Calculated properties

Experimentally, bulk Au (Fm-3m) has a band gap of 0 eV (a metal, no gap). Within RPBE, the (0001) surface of 4H-Au (P63/mmc) (16.8 Å film) is found to have a computed band-gap energy of 0.00 eV.
Within AM05, Ag2In3 (#164) (remark: doubtful: it includes the strain energy of another functional's geometry) is found to have a formation energy of 0.01 eV atom⁻¹.
Within rev-vdW-DF2, vanadium at the W position in WMoO6 (#6) (substitution level 1/4) is found to have a substitution energy of 1.43 eV.
Within PBE+D3(BJ), Sb at the Nb position (SbNb) (site 4 of 4) in Nb4Se7Te (#156) (substitution level 1/12) is found to have a unit-cell parameter a of 3.487 Å, a lattice parameter c of 24.77 Å, a mean distance between the dopant and its 6 nearest neighbours of 2.806 Å and a change in average atomic volume of 2.233 %.
Within DFT-PBE, the (100) surface of FeB-type ZrSi (thickness t = 13.9 Å) is found to have a density of states N(E) averaged over approximately E_F ± 0.2 eV of 0.527 states/eV per atom.
Experiment gives GeO2 (P42/mnm) a volume of 9.21 Å³/atom (diffraction). GeO2 (#194) was studied in DFT (LDA), where its average volume per atom equals 21.0 Å³/atom.
Within DFT (r2SCAN), a (110) thin film of LiAlF4 (~9 Å thick) is found to have an ionization potential of 10.14 eV.
Within SCAN, the (001) surface of rock-salt MgSe (thickness t = 13.6 Å) is found to have an EA of 3.13 eV.
SnGeSi10 (Pm) was studied in DFT-PBE (remark: doubtful: it includes the strain energy of another functional's geometry), where its E_mix (ref. GeSi5 and SnSi5, both P2/m) equals 0.668 meV atom⁻¹.
Within DFT-PBE, a (0001) thin film of Ti3In (about 7 Å thick, with tin in place of the outermost indium) is found to have a density of states N(E) averaged over approximately E_F ± 0.2 eV of 1.268 states/eV per atom, a spin polarization P close to the Fermi level of -4.89 % and a largest local magnetic moment (spin contribution) of 0.785 Bohr magnetons.
Ti substituting for Mn in MnGaGe (P4/nmm) (12.5% Ti) was studied in DFT-PBE, where its unit-cell parameter a equals 3.959 Å, its lattice parameter c equals 5.980 Å, its mean distance between the dopant and its 12 nearest neighbours equals 2.719 Å and its change in average atomic volume equals 2.569 %.
Within PBEsol+D3(BJ), a neutral Al interstitial (Al_{i}) in In7AlN8 (#111) (32-atom supercell, elemental reference states) (remark: doubtful: it includes the strain energy of another functional's geometry) is found to have an E_form of 1.76 eV.
Within PBEsol+D3(BJ), Si at the P position (SiP) (site 3 of 3) in Ga4Al2P3As3 (#156) (substitution level 1/9) is found to have a substitution energy of 1.80 eV.
Within DFT-PBE, a (10-10) thin film of AlCu (t_film ≈ 7 Å, surface ∥ parent {211}_cubic, outermost Cu → Ni) is found to have a work function φ of 4.29 eV.
The (010) surface of TaNbWC3 (Imm2) (4.4 Å film) was studied in DFT-PBE, where its average nearest-neighbour interatomic distance equals 2.134 Å, its height difference between the highest and lowest nuclei in the film equals 2.346 Å and its shortest interatomic distance equals 2.035 Å.
Within DFT-PBEsol, the (11-20) surface of Li2NbBiO6 (#148) (thickness t = 7.8 Å) is found to have an average nearest-neighbour interatomic distance of 1.938 Å, a height difference between the highest and lowest nuclei in the film of 7.126 Å and a shortest interatomic distance of 1.769 Å.